Computed values

When MgCdCl2Br2 (Cm, No. 8) is calculated with PBE+D3(BJ), the mean atomic volume is 25.7 A^3/atom.
When Si2GeO6 (C222) is calculated with rigid-ion Morse (force field), the mean atomic volume is 14.9 A^3/atom.
When LiPbN (P42/mmc) is calculated with PET-OMat-S (machine-learned potential), the mean atomic volume is 17.5 A^3/atom.
We ran SevenNet-0 (machine-learned potential) on In2GaAl3P2N4 (P1) and found that its mean atomic volume is 15.3 A^3/atom.
We ran SevenNet-l3i5 (machine-learned potential) on TiZrSi<sub>4</sub> (Pm) and found that its mean atomic volume is 15.5 A^3/atom.
When Sn<sub>3</sub>SbAs<sub>2</sub> (Immm) is calculated with PET-OMAD-S (machine-learned potential), the mean atomic volume is 24.9 A^3/atom.
We ran LDA on CoNiAsI (P3m1) and found that its mean atomic volume is 19.3 A^3/atom.
We ran PBE on In<sub>2</sub>GaAsSb<sub>2</sub> (Imm2) and found that its mean atomic volume is 31.9 A^3/atom.
We ran rev-vdW-DF2 on In<sub>4</sub>S<sub>4</sub>TeSe (P1) and found that its mean atomic volume is 25.2 A^3/atom.
When Sc3InGa2N6 (C2/m) is calculated with MACE-MPA-0 (machine-learned potential), the mean atomic volume is 11.3 A^3/atom.
We ran MACE-MPA-0 (machine-learned potential) on Na<sub>2</sub>TaNbO<sub>6</sub> (R3) and found that its mean atomic volume is 12.4 A^3/atom.
We ran EAM (force field) on CuAl (P4/mmm) (remark: doubtful: it relaxed to a cell whose proportions differ from the given one's by over 8%) and found that its mean atomic volume is 12.6 A^3/atom. Measurements on CuAl (C2/m) find a volume of 14.03 Å³/atom (diffraction).
When Cs<sub>2</sub>Mg<sub>2</sub>Cl<sub>3</sub>I<sub>3</sub> (Pm) is calculated with MACE-MPA-0 (machine-learned potential), the mean atomic volume is 37.7 A^3/atom.
When CoAgAl<sub>2</sub> (P4/mmm) is calculated with MACE-MPA-0 (machine-learned potential), the mean atomic volume is 13.8 A^3/atom.
When Mn<sub>3</sub>IrN (R-3m) is calculated with SevenNet-l3i5 (machine-learned potential) (remark: not the ground state), the mean atomic volume is 11.9 A^3/atom. Measurements on Mn3IrN (Pm-3m) find a volume of 11.98 Å³/atom (diffraction).
When Sn<sub>2</sub>GeN<sub>4</sub> (P2<sub>1</sub>/m) is calculated with PET-MAD-S 1.6+D3(BJ) (machine-learned potential), the mean atomic volume is 15.1 A^3/atom.